{"formula": "K4 P2 Zn1", "sg": "R-3m", "xc": "DFT-PBEsol", "lattice parameter a [Å]": 5.577, "length of lattice vector c [Å]": 25.91, "crystallographic density Dx [g/cm³]": 2.025, "average distance from each atom to its closest neighbor [Å]": 2.809, "shortest bond length from Zn to its first coordination sphere [Å]": 2.195, "first-shell Zn bond distance (max.) [Å]": 2.195, "experiment": "a = 5.664, c = 26.101 Å (diffraction)"}
{"formula": "ZrTi3Ge4Si4", "sg": "C2", "xc": "DFT-PBE", "DOS within ~0.4 eV of EF [states/eV per atom]": 0.371}
{"formula": "W6Ag", "sg": "Fmmm", "case": "+1.6% biaxial strain in the (100) plane, other dimensions held", "xc": "GFN1-xTB (tight binding)", "strain energy per atom [meV atom⁻¹]": 11.93, "average in-plane stress (tensile positive) [GPa]": 6.371}
{"formula": "N2 O6 Zn1", "sg": "Pa-3", "case": "biaxially strained by -1.5% in the (110) plane", "xc": "DFT-PBEsol", "remark": "doubtful", "me* [m_e]": 6.75}
{"formula": "Zr2SbAs3S12", "sg": "Pm", "xc": "BLYP", "cell volume per atom [Å3/atom]": 34.4}
{"formula": "F5 Mg1 Sb1", "sg": "P2_1/c", "case": "+1.6% equibiaxial strain in (010), other strain components zero", "xc": "HSE06@PBE", "calculated E_gap [eV]": 5.63}
{"formula": "Co1 Ir1 Mo2", "sg": "P3m1", "case": "+1% equibiaxial strain in (0001), other strain components zero", "xc": "PET-OMat-S (machine-learned potential)", "strain energy per atom [meV atom⁻¹]": 4.852, "average in-plane stress (tensile positive) [GPa]": 5.406}
{"formula": "rutile germanium oxide", "case": "at p = 4 GPa", "xc": "MACE-MPA-0 (machine-learned potential)", "cell volume per atom [Å3/atom]": 9.5, "experiment": "GeO2 (P42/mnm) at ambient pressure: volume 9.22 Å³/atom (diffraction)"}
{"formula": "Na3LiV8O16", "sg": "Pm", "xc": "PBE+U", "largest local spin magnetic moment μ_spin [μB]": 1.880}
{"formula": "copper indium ditelluride", "case": "2D sheet", "xc": "HSEsol", "calculated E_gap [eV]": 1.53}
{"formula": "Ba1 Bi1 Na1 O6 Zr1", "sg": "F-43m", "xc": "DFT (r2SCAN)", "lattice parameter a [Å]": 8.324, "crystallographic density Dx [g/cm³]": 6.409, "average distance from each atom to its closest neighbor [Å]": 2.252}
{"formula": "ordered Mg0.5Zn0.5Se", "sg": "P3m1", "case": "P3m1 site ordering, fraction of unlike pairs = 38%", "xc": "PBE+D3", "remark": "doubtful: it includes the strain energy of another functional's geometry", "E_form [eV per atom]": -0.93}